DFT results

Within MACE-MPA-0 (machine-learned potential), VAu4 [I4/mmm] (-1.5% biaxial strain in the (001) plane) is found to have a min. optical phonon freq. at Γ (imag. as negative) of 37.53 1/cm.
Within GGA-PBEsol, GeSe2O6 [P21/c] (under biaxial strain of +1% in the (100) plane) is found to have a min. optical phonon freq. at Γ (imag. as negative) of 74.72 1/cm, an average high-frequency dielectric constant of 3.624 and a n_avg (long-wavelength limit, mean over directions) of 1.904.
Within PET-MAD-S 1.6 (machine-learned potential), SnTi3 [Pm-3m] (-0.5% uniaxial deformation along [111]) is found to have a min. optical phonon freq. at Γ (imag. as negative) of 171.4 1/cm.
Within GGA-PBEsol, Al2RhPt [Fm-3m] is found to have a min. optical phonon freq. at Γ (imag. as negative) of 126.0 1/cm.
In3Nb2HfTi6 [Cmmm] (under biaxial strain of +1.2% in the (001) plane) was studied in GGA-PBEsol, where its min. optical phonon freq. at Γ (imag. as negative) equals 41.17 1/cm.
AuCaSi [P4/nmm] was studied in GGA-PBEsol, where its min. optical phonon freq. at Γ (imag. as negative) equals 56.14 1/cm, its ab-plane electron-phonon resistivity at 300 K equals 39.16 μΩ cm, its phonon contribution to the c-axis resistivity at 300 K equals 79.48 μΩ cm, its e-ph coupling constant equals 0.541 and its conduction-electron mean free path at 300 K equals 3.856 nm.
Within GGA-PBEsol, SrBeSbH [P3m1] is found to have a min. optical phonon freq. at Γ (imag. as negative) of 125.8 1/cm, an average high-frequency dielectric constant of 9.896, a n_avg (long-wavelength limit, mean over directions) of 3.146 and a birefringence Δn (n_e − n_o) of -0.317.
Cu2CaSiS4 [I-42m] (at the lattice parameters of SrCu2SiS4) was studied in r²SCAN, where its min. optical phonon freq. at Γ (imag. as negative) equals 55.60 1/cm, its average high-frequency dielectric constant equals 6.354 and its n_avg (long-wavelength limit, mean over directions) equals 2.521.
Within PET-MAD-S 1.6+D3(BJ) (machine-learned potential), In2Ga2S3Se [P3m1] (at 1.5 GPa) is found to have a min. optical phonon freq. at Γ (imag. as negative) of 26.04 1/cm.
Hg6CdTe7 [R3m] (at the lattice parameters of MgHg6Te7) was studied in GGA-PBEsol, where its min. optical phonon freq. at Γ (imag. as negative) equals 13.25 1/cm.
Within r²SCAN, Ga5InBAs7 [R3m] (under uniaxial strain of +3% in the [0001] direction, other dimensions fixed) is found to have a min. optical phonon freq. at Γ (imag. as negative) of 34.68 1/cm.
Within GGA-PBEsol, V4SiS8 [F-43m] (at the lattice parameters of V4SiSe8) is found to have a min. optical phonon freq. at Γ (imag. as negative) of -65.07 1/cm.
Within GGA-PBEsol, AuCuLu10 [I4/mmm] (+2.4% uniaxial deformation along [001]) is found to have a min. optical phonon freq. at Γ (imag. as negative) of 42.28 1/cm.
Cu2Cs2Cl2IBr [Amm2] (under uniaxial strain of +4.5% in the [001] direction, other dimensions fixed) was studied in HSE06, where its min. optical phonon freq. at Γ (imag. as negative) equals 34.96 1/cm.
TiAg [Pmma] was studied in PET-OMat-S (machine-learned potential), where its min. optical phonon freq. at Γ (imag. as negative) equals 89.60 1/cm.
Y4Au3Li [P4/mmm] (-2.4% biaxial strain in the (001) plane) was studied in r²SCAN, where its min. optical phonon freq. at Γ (imag. as negative) equals 39.35 1/cm.
Within GGA-PBEsol, Hf2CB [I41/amd] is found to have a min. optical phonon freq. at Γ (imag. as negative) of 142.2 1/cm, an ab-plane electron-phonon resistivity at 300 K of 6.883 μΩ cm, a phonon contribution to the c-axis resistivity at 300 K of 12.90 μΩ cm, an e-ph coupling constant of 0.268 and a conduction-electron mean free path at 300 K of 14.84 nm.
Experiment gives LaScO3 (Pnma) a refractive index of 2.11 (film, ellipsometry at 400 nm). orthorhombic lanthanum scandate [Pnma] (+1.2% uniaxial deformation along [010]) was studied in GGA-PBEsol, where its min. optical phonon freq. at Γ (imag. as negative) equals 90.29 1/cm, its average high-frequency dielectric constant equals 5.072 and its n_avg (long-wavelength limit, mean over directions) equals 2.252.
Within MACE-MPA-0 (machine-learned potential), Ni2ScLa [Amm2] is found to have a min. optical phonon freq. at Γ (imag. as negative) of 85.56 1/cm.
AlB3SbAs3 [Pm] was studied in r²SCAN, where its min. optical phonon freq. at Γ (imag. as negative) equals 84.92 1/cm.
BiTeF [P3m1] was studied in r2SCAN+D3(BJ), where its min. optical phonon freq. at Γ (imag. as negative) equals 73.86 1/cm.
Within PET-OMAD-S (machine-learned potential), Pb2SiS4 (lead thiosilicate) [Ama2] is found to have a min. optical phonon freq. at Γ (imag. as negative) of 26.35 1/cm.
Ga4NPAs2 [P-42m] was studied in r²SCAN, where its min. optical phonon freq. at Γ (imag. as negative) equals 96.55 1/cm.
Within HSE06, SnPb3Se4 [P4/mmm] is found to have a min. optical phonon freq. at Γ (imag. as negative) of -63.44 1/cm.
Within r²SCAN, AuRb5I4 [I4/mmm] (under biaxial strain of +1% in the (001) plane) is found to have a min. optical phonon freq. at Γ (imag. as negative) of 13.78 1/cm, an average high-frequency dielectric constant of 2.766, a n_avg (long-wavelength limit, mean over directions) of 1.663 and a birefringence Δn (n_e − n_o) of -0.002.
In2CdSiN4 [I-42m] was studied in MACE-MPA-0 (machine-learned potential), where its min. optical phonon freq. at Γ (imag. as negative) equals 106.6 1/cm.
Within MACE-MPA-0 (machine-learned potential), Ca2Li2BrCl5 [P1] is found to have a min. optical phonon freq. at Γ (imag. as negative) of 38.74 1/cm.
Within GGA-PBEsol, SrLi2Rb2P2 [R-3m] is found to have a min. optical phonon freq. at Γ (imag. as negative) of 45.61 1/cm.
Within SevenNet-0 (machine-learned potential), MgCa4La [P4/mmm] is found to have a min. optical phonon freq. at Γ (imag. as negative) of 35.21 1/cm.
B5N3PAs [Imm2] was studied in PET-OMAD-S (machine-learned potential), where its min. optical phonon freq. at Γ (imag. as negative) equals 146.2 1/cm.
Within r²SCAN, LuYO3 [Pnma] is found to have a min. optical phonon freq. at Γ (imag. as negative) of -59.71 1/cm, an average high-frequency dielectric constant of 4.135 and a n_avg (long-wavelength limit, mean over directions) of 2.033.
Within PBEsol+SOC, Cd2PbSTe2 [P3m1] is found to have a min. optical phonon freq. at Γ (imag. as negative) of 28.54 1/cm.